1. Ta2SiGe (Pmm2), neutral Ge vacancy, 32-atom cell: DFT-r2SCAN density of states within about 0.4 eV of the Fermi level 0.416 states/eV per atom
2. Nb4Zr3HfN8 (#187): DFT-PBEsol density of states within about 0.4 eV of the Fermi level 0.371 states/eV per atom, energy of mixing from HfNbN2 and ZrNbN2 in the P-6m2 structure 0.071 meV/atom
3. C15 MgZn2 (Fd-3m), Ga substituting for Zn, 1 in 16: DFT-PBE (remark: doubtful: the k-mesh, or the interpolation on it, may be too coarse) density of states within about 0.4 eV of the Fermi level 0.309 states/eV per atom
4. WC (#160), neutral point defect V_C (site 1 of 2), 28-atom cell: DFT (LDA) density of states within about 0.4 eV of the Fermi level 0.418 states/eV per atom
5. corundum V2O3: DFT-PBEsol density of states within about 0.4 eV of the Fermi level 0.510 states/eV per atom, spin polarisation near the Fermi level 23.44 %, largest spin moment on one atom 0.803 μB; vs experiment: ordered moment = 1.2 μB (for V)
6. beta-MnO2: DFT (LDA) density of states within about 0.4 eV of the Fermi level 0.277 states/eV per atom, largest spin moment on one atom 2.574 μB; vs experiment: ordered moment = 2.34 μB (for Mn)
7. Mo3WZrHf (#160), point defect Re_Mo, 1 in 12: DFT-r2SCAN density of states within about 0.4 eV of the Fermi level 0.485 states/eV per atom
8. CdPd5Se (#123), point defect Pt_Pd (11-fold site), 20% Pt: LDA+SOC density of states within about 0.4 eV of the Fermi level 0.380 states/eV per atom